At the r2SCAN+rVV10 with independent particles and r2SCAN+rVV10's gap, at long wavelengths level, LiI in Fm-3m (on the r2SCAN+rVV10 structure) shows a refractive index of 2.05 and a birefringence of 0.000. Experimentally, it has a refractive index of 1.955 (at 589.3 nm).
According to B3LYP, monoclinic AuRbCl4 in C2/c has a lattice constant a of 12.930 Å, a lattice constant b of 6.118 Å, a lattice constant c of 10.546 Å and a cell angle β of 102.35 degrees. In the lab, it shows b = 5.902 Å (crystal structure determination, on the paper's own axes).
At the GGA-PBEsol level, cubic Ni3S4 in Fd-3m shows an energy of formation of -0.47 eV per atom. As measured, it has a formation enthalpy of -301.1 kJ/mol (298.15 K, assessed value in thermochemical tables).
According to r2SCAN+U, NiO in Fm-3m (remark: in its own antiferromagnetic order) has a net moment of 0.00 μB per atom.
According to PBE+D3, alpha-GeSe in Pnma (remark: D3 may have made this false) has a volume of 23.5 Å³ per atom. Experimentally, it has a volume of 22.57 Å³/atom (diffraction).
According to LAK, antifluorite PbMg2 has a longitudinal speed of sound of 3.74 km/s, a transverse speed of sound of 2.31 km/s and a Debye temperature of 250 K. Measurements on PbMg2 (Fm-3m) find a Debye temperature of 274 K.
According to BEEF-vdW, α-NbO2 has a lattice constant a of 13.831 Å and a lattice constant c of 6.066 Å. In experiments on it, a = 13.7, c = 5.99 Å (powder neutron diffraction).
According to optB88-vdW, orthorhombic SbSeI in Pnma has an energy of formation of -0.33 eV per atom. In experiments on SbSeI (Pnma), the formation enthalpy is -77.31 kJ/mol (powder, 298 K, electromotive force).
At the revPBE level, Ba6BiB3S12 in P21/c (remark: it relaxed far from the starting structure) shows a lattice constant a of 13.275 Å, a lattice constant b of 21.513 Å, a lattice constant c of 8.743 Å and a cell angle β of 102.55 degrees.
At the RPBE level, hexagonal Bi2Ge3O9 in P63/m shows a volume of 17.1 Å³ per atom. Experiment gives it a volume of 14.86 Å³/atom (diffraction).
According to r2SCAN+rVV10, tetragonal BiOI in P4/nmm has a highest phonon at Γ with LO-TO splitting of 497 cm⁻¹.
According to r2SCAN0, tetragonal CuBaTeF in P4/nmm (based on the r2SCAN crystal structure) has a calculated band gap of 2.83 eV. Measurements on it find a band gap of 2.3 eV (P4/nmm, 298 K, bulk).
At the GGA-PBE level, tetragonal spinel NbZnLiO4 in P4322 shows an electronic permittivity of 4.52.
According to r2SCAN+D3, hexagonal TaPbSe2 in P-6m2 has a volume of 24.0 Å³ per atom. In the lab, it shows a volume of 23.96 Å³/atom (diffraction).
According to PBEsol-1/2, orthorhombic KInTe2O6 in Pnma (based on the r2SCAN crystal structure) has a calculated least direct gap of 4.09 eV.
At the PBE0 level, cubic FeNbSb in F-43m shows a lattice constant a of 5.880 Å. Experimentally, FeNbSb (F-43m) has a = 5.956 Å (300 K, powder XRD).
According to vdW-DF-cx, fcc Pb has an isotropic shear modulus of 13.1 GPa, an isotropic Young's modulus of 35.9 GPa, an isotropic Poisson's ratio of 0.374, an elastic constant C11 of 55.9 GPa, an elastic constant C12 of 43.2 GPa and an elastic constant C13 of 43.2 GPa. Experimentally, it has a shear modulus of 5.4 GPa (polycrystal, rolled), a Young's modulus of 16 GPa, a Poisson's ratio of 0.434 (polycrystal, 298 K, derived from measured Young's and bulk moduli), a C11 of 49.66 GPa (fcc, single crystal, 296 K) and a C12 of 39 GPa (single crystal, 300 K).
According to r2SCAN+D4, C-type Sc2O3 has a calculated band gap of 4.45 eV. Measurements on it find a band gap of 6.0 eV (cubic).
At the GGA-PBE level, tetragonal PbTiO3 in P4mm shows a volume of 14.1 Å³ per atom. Experiment gives PbTiO3 (P4mm) a volume of 12.66 Å³/atom (90 K, diffraction).
According to BEEF-vdW, with its ensemble's spread, rock-salt LiBr in Fm-3m has an energy of formation of -1.58 eV per atom. Experimentally, it has a formation enthalpy of -83.9 kcal/mol (NaCl type, 298 K).
At the G0W0 from HSE06 level, cotunnite (PbCl2) (lattice parameters and atomic positions from r2SCAN+rVV10) shows a calculated least direct gap of 5.95 eV. Experiment gives it a band gap of 4.88 eV (orthorhombic, 298 K).
At the DFT-LDA level, BaMnO3 in P63mc (remark: without LO-TO splitting) shows a top optical phonon of 687 cm⁻¹. As measured, it has a highest zone-centre phonon of 663 cm⁻¹ (polycrystal, 300 K, infrared reflectivity).
At the r2SCANh level, L21 GaTiNi2 shows a spin moment of Ni of 0.23 μB and a spin moment of Ti of 0.17 μB.
At the OFR2 level, YbP in Fm-3m shows a spin moment of Yb of 0.00 μB. As measured, it has an ordered moment of 0.79 μB (for Yb).